tetradymite-type Sb2SeTe2 (R-3m); PBE+D3(BJ); volumetric mass density: 6.466 g/cc; nearest-neighbor distance averaged over all atoms: 2.986 angstrom; lattice parameter a: 4.187 angstrom; unit cell dimension c: 29.31 angstrom; smallest separation between any antimony atom and another atom: 2.984 angstrom [lab value: a = 4.178, c = 29.896 Å (rhombohedral tetradymite, 300 K, hexagonal setting, powder XRD)]
hexagonal W<sub>2</sub>MoN<sub>3</sub> (tungsten molybdenum nitride) (P-6m2, No. 187); PBEsol; bulk modulus K: 387 GPa
Sr2AlTaO6 (P4/mmm), +0.5% biaxial strain in the (001) plane; r2SCAN (remark: doubtful); hole conductivity effective mass (directional harmonic mean): 1.388 m_e
NiAs-type TiAs (P63/mmc), +1.6% biaxial strain in the (0001) plane, other dimensions held; PBE (remark: without LO-TO splitting); top zone-centre optical mode: 255 cm⁻¹
rhombohedral Ti<sub>4</sub>WC<sub>5</sub> (titanium tungsten carbide) (R-3m, No. 166), +0.8% (0001) biaxial strain; LDA; electronic density of states near the Fermi level (within about 0.2 eV): 0.269 states/eV per atom
rhombohedral ordered In<sub>1.5</sub>Ga<sub>0.5</sub>O<sub>3</sub> (R3, No. 146); PBE; ΔE<sub>f</sub>: -1.6 eV per atom
rhombohedral MgCdZn<sub>3</sub>Te<sub>5</sub> (magnesium cadmium zinc telluride) (R3m, No. 160); MACE-MPA-0+D3(BJ) (machine-learned potential) (remark: without LO-TO splitting); top zone-centre optical mode: 270 cm⁻¹
tetragonal Nb-Ni-Al compound NbNiAl<sub>2</sub> (I-4m2, No. 119), uniaxial [100] strain of +2%; PBEsol; calculated electronic band gap: 0.0 eV
orthorhombic TaWN<sub>2</sub> (tantalum tungsten nitride) (Imm2, No. 44); AM05; electronic density of states near the Fermi level (within about 0.2 eV): 0.344 states/eV per atom; average band velocity magnitude at E<sub>F</sub>: 5.536 10⁵ m/s
orthorhombic NaLaTi<sub>2</sub>O<sub>6</sub> (sodium lanthanum titanium oxide) (Imm2, No. 44); MACE-MPA-0 (machine-learned potential) (remark: without LO-TO splitting); top zone-centre optical mode: 802 cm⁻¹
CsO (Immm), +3% uniaxial strain along [001], other dimensions held; WC; hole conductivity effective mass (directional harmonic mean): 1.589 m_e
rhombohedral LaYLuScO<sub>6</sub> (R3, No. 146); r2SCAN; conduction-band effective mass: 0.62 m_e
trigonal Pd-Au-Ag-Sn compound Pd<sub>4</sub>Au<sub>3</sub>Ag<sub>2</sub>Sn<sub>3</sub> (P-3m1, No. 164); PBEsol; ΔE<sub>f</sub>: -0.3 eV per atom
cubic KAgO (potassium silver oxide) (F-43m, No. 216); HSE06; calculated min. direct gap: 0.908 eV
orthorhombic CaS<sub>3</sub> (calcium sulfide) (Pmm2, No. 25), P = 0.5 GPa; LAK (remark: doubtful: the k-mesh, or the interpolation on it, may be too coarse); cell volume per atom: 22 Å^3/atom
calcite-type VBO<sub>3</sub> (R-3c, No. 167), +1.2% (0001) biaxial strain; PBEsol; electronic density of states near the Fermi level (within about 0.2 eV): 0.427 states/eV per atom; spin polarization near the Fermi level: 100 %; largest local magnetic moment (spin contribution): 1.570 μB; energy relative to the unstrained structure: 3.167 meV/atom; half-trace of the in-plane stress tensor (compression negative): 4.865 GPa
Ir2GeSi (Pmn21), -3% uniaxial strain along [100]; PET-OMAD-S (machine-learned potential); energy relative to the unstrained structure: 0.719 meV/atom; stress along the uniaxial loading direction (positive for tension): -0.364 GPa
orthorhombic NbWV<sub>2</sub>O<sub>8</sub> (niobium tungsten vanadium oxide) (Cmm2, No. 35), -2.4% (100) biaxial strain; SevenNet-0 (machine-learned potential) (remark: doubtful: it relaxed to a cell whose proportions differ from the given one's by over 8%); cell volume per atom: 11 Å^3/atom
1T-NiTe<sub>2</sub> (P-3m1, No. 164), -1% (0001) biaxial strain; LDA; cell volume per atom: 22 Å^3/atom [lab value: unstrained NiTe2 (P-3m1): volume = 22.94 Å³/atom (diffraction)]
HfGeSiO6 (P2); HSE06@PBE; calculated min. direct gap: 6.246 eV
Mg4Ir10CoNiB4 (P4/m); PBE; electronic density of states near the Fermi level (within about 0.4 eV): 0.598 states/eV per atom; spin polarization near the Fermi level: -15.35 %; largest local magnetic moment (spin contribution): 1.768 μB
tetragonal BaSrTa<sub>2</sub>O<sub>6</sub> (barium strontium tantalum oxide) (P4/mmm, No. 123), +1.6% axial strain along [100] at fixed cross-section; PET-MAD-S 1.6 (machine-learned potential); energy relative to the unstrained structure: 3.780 meV/atom; stress along the uniaxial loading direction (positive for tension): 5.564 GPa
hexagonal Al-Ir compound Al<sub>3</sub>Ir (P6<sub>3</sub>/mmc, No. 194); PBE; volumetric mass density: 7.768 g/cc; nearest-neighbor distance averaged over all atoms: 2.677 angstrom; lattice parameter a: 5.437 angstrom; unit cell dimension c: 4.562 angstrom; ⟨d⟩ from the Al site to its 12 NNs: 2.747 angstrom [lab value: c = 7.756 Å (Na3As type)]
rhombohedral Pt-Ni-Al compound PtNi<sub>5</sub>Al<sub>2</sub> (R-3m, No. 166); PBE; lattice parameter a: 4.080 angstrom; unit cell dimension c: 20.17 angstrom; volumetric mass density: 9.294 g/cc; nearest-neighbor distance averaged over all atoms: 2.439 angstrom; shortest Ni–neighbor distance in the first coordination shell: 2.380 angstrom; d<sub>max</sub> from Ni to its first coordination shell: 3.066 angstrom